PBE run on ordered Ge0.25Si0.75 (R3m, No. 160), +3% (0001) biaxial strain (remark: without LO-TO splitting) finished: maximum zone-center phonon frequency (no LO-TO splitting) = 464 cm-1; vs measured: Ge0.25Si0.75 (diamond-type random alloy, Fd-3m): highest zone-centre phonon = 502 cm⁻¹ (film, 300 K, Raman scattering)
MACE-MPA-0 (machine-learned potential) run on Al1 B1 N3 Y1 (P3m1, No. 156) (remark: without LO-TO splitting) finished: maximum zone-center phonon frequency (no LO-TO splitting) = 978 cm-1
MACE-MPA-0 (machine-learned potential) run on ordered GaP0.25As0.75 (Pmm2, No. 25), in the Al4PAs3 lattice (remark: without LO-TO splitting) finished: maximum zone-center phonon frequency (no LO-TO splitting) = 337 cm-1
MACE-MPA-0+D3(BJ) (machine-learned potential) run on CuInBr2I2 (P2/m) (remark: without LO-TO splitting) finished: maximum zone-center phonon frequency (no LO-TO splitting) = 203 cm-1
PET-OMAD-S (machine-learned potential) run on Hf1 N2 V1 (P-6m2, No. 187) (remark: without LO-TO splitting) finished: maximum zone-center phonon frequency (no LO-TO splitting) = 677 cm-1
PET-OMat-S (machine-learned potential) run on Co4 Hf1 Si4 Zr1 (Cmmm, No. 65) (remark: without LO-TO splitting) finished: maximum zone-center phonon frequency (no LO-TO splitting) = 499 cm-1
MACE-MPA-0 (machine-learned potential) run on Ga3 P1 Sb2 (Imm2, No. 44), in the Ga3AsSb2 lattice (remark: without LO-TO splitting) finished: maximum zone-center phonon frequency (no LO-TO splitting) = 316 cm-1
PBEsol+U run on Cu3 Se4 V1 (P-43m, No. 215) (remark: without LO-TO splitting) finished: maximum zone-center phonon frequency (no LO-TO splitting) = 357 cm-1; vs measured: Cu3 Se4 V1 (P-43m): highest zone-centre phonon = 343.3 cm⁻¹ (nanostructure, Raman)
PET-OMAD-S (machine-learned potential) run on Ag9 In5 (P3m1, No. 156) (remark: without LO-TO splitting) finished: maximum zone-center phonon frequency (no LO-TO splitting) = 174 cm-1
PBEsol run on wurtzite AlAs (P63mc, No. 186), +3% (0001) biaxial strain (remark: without LO-TO splitting) finished: maximum zone-center phonon frequency (no LO-TO splitting) = 345 cm-1; vs measured: unstrained AlAs (zinc blende, F-43m): highest zone-centre phonon = 363 cm⁻¹ (Raman)
PET-MAD-S 1.6+D3(BJ) (machine-learned potential) run on ordered Sn0.5Ge0.5O2 (Cmmm, No. 65), [100] axis strained by +1.6%, remaining dimensions unchanged (remark: without LO-TO splitting) finished: maximum zone-center phonon frequency (no LO-TO splitting) = 795 cm-1
SevenNet-l3i5 (machine-learned potential) run on Ca2Au3Sb3O8 (R32) (remark: without LO-TO splitting) finished: maximum zone-center phonon frequency (no LO-TO splitting) = 380 cm-1
PBE run on Ca3 N1 P1 (Pm-3m, No. 221) (remark: without LO-TO splitting) finished: maximum zone-center phonon frequency (no LO-TO splitting) = 370 cm-1
SevenNet-0 (machine-learned potential) run on As2 Au1 Y1 (P4/nmm, No. 129) (remark: without LO-TO splitting) finished: maximum zone-center phonon frequency (no LO-TO splitting) = 147 cm-1
PBEsol run on S3 Sb4 Se1 Te2, 2D slab, uniaxial strain ε_xx = +2%, x ∥ shortest lattice vector (remark: without LO-TO splitting) finished: maximum zone-center phonon frequency (no LO-TO splitting) = 249 cm-1
SevenNet-l3i5 (machine-learned potential) run on Ba4 Nb1 S8 Sb1 (C2/m, No. 12) (remark: without LO-TO splitting) finished: maximum zone-center phonon frequency (no LO-TO splitting) = 334 cm-1